Calculations on an atomically thin sheet of Se2 Zr1 (P63mc) (2 layers) with HSE12 yield a calculated minimum direct band gap of 2.137 eV and a m_h* (harmonic average over directions) of 0.200 m_e. Experiment gives bulk Se2 Zr1 (P-3m1) a smallest direct gap of 1.61 eV.
With HSE06, we obtain for As1 Cs2 F6 Rb1 (Fm-3m) a calculated minimum direct band gap of 5.843 eV.
With HSE06, we obtain for the (100) surface of In4AlAs2Sb3 (Imm2) (4.4 Å film) a calculated minimum direct band gap of 1.604 eV.
With HSE12, we obtain for the Ca1 Hg1 O2(11-20) surface (R-3m) (3.6 Å film) a calculated minimum direct band gap of 4.992 eV.
Calculations on the As2 In2 O1 Rb2(010) surface (C2/m) (6.4 Å film) with PBEsol yield a calculated minimum direct band gap of 0.745 eV.
With HSE12s, we obtain for the Ba1 Na2 Se4 Si1(100) surface (I-42m) (11.1 Å film) a calculated minimum direct band gap of 3.086 eV.
Calculations on Ge1 Li2 S4 Sr1 (I-42m) with SOGGA yield a calculated minimum direct band gap of 1.980 eV. In experiments on Ge1 Li2 S4 Sr1 (I-42m), the band gap is 3.75 eV (tetragonal).
With HSE06, we obtain for Cs1 I3 Pb1 (Cmcm) a calculated minimum direct band gap of 3.170 eV.
With HSE06, we obtain for Lu2Zr2O7 (C2/m) a calculated minimum direct band gap of 5.986 eV.
Calculations on an atomically thin sheet of Bi1 Sb1 Se3 (Pmn21) (3 layers) with HSE06+D3(BJ) yield a calculated minimum direct band gap of 1.519 eV and a m_h* (harmonic average over directions) of 0.646 m_e.
Calculations on the (11-20) surface of LiSrP (P63/mmc) (6.5 Å film) with PBEsol yield a calculated minimum direct band gap of 0.483 eV.
Calculations on the Bi1 In1 S2(010) surface (C2/m) (9.3 Å film) with HSE06 yield a calculated minimum direct band gap of 0.264 eV.